Task: estimate the GW (G₀W₀@PBE) result for Al3As2P (space group #156).
Answer: calculated E_g (direct) 2.886 eV

Q: What does DFT (PBEsol) give for SnGeSeTe (space group P4mm)?
A: The cell length a is 4.187 Å, the unit-cell edge length c is 6.151 Å, the mass density is 6.129 g/cc, the average nearest-neighbor distance ⟨d_NN⟩ is 2.771 Å, the distance from tellurium to the closest atom in its first coordination shell is 2.982 Å and the distance from tellurium to the furthest atom in its first coordination sphere is 3.132 Å.

Task: estimate the TPSS result for ScGaAl2O6 (space group #146).
Answer: CBM effective mass 0.42 m_0

Task: estimate the DFT (PBE) result for tetragonal BaO2 (space group #139) (remark: without LO-TO splitting).
Answer: highest-frequency Γ mode without LO–TO splitting 881 cm-1
Experimentally, it has a highest zone-centre phonon of 843 cm⁻¹ (powder, Raman).

Q: What does r2SCAN meta-GGA give for Ta5VN6 (space group #189)?
A: The calculated E_gap is 0.0 eV.

Q: What does EAM (force field) give for Co2AgCu2 (space group R-3m)?
A: The G_VRH is 36.46 GPa, the isotropic Young's modulus in the Voigt–Reuss–Hill (VRH) scheme is 99.97 GPa, the elastic modulus C11 is 189.2 GPa, the elastic modulus C12 is 100.7 GPa, the elastic modulus C13 is 86.49 GPa and the elastic modulus C33 is 237.6 GPa.

Task: estimate the HSE06@PBE result for BaSr2Sn3O9 (space group #123) (under uniaxial strain of +0.8% in the [110] direction).
Answer: calculated E_g (direct) 3.489 eV

Task: estimate the SevenNet-0 (machine-learned potential) result for Ni2GaSb (space group Pmn21) (remark: doubtful: it relaxed to a cell whose proportions differ from the given one's by over 8%).
Answer: mean atomic volume 15 Å3/atom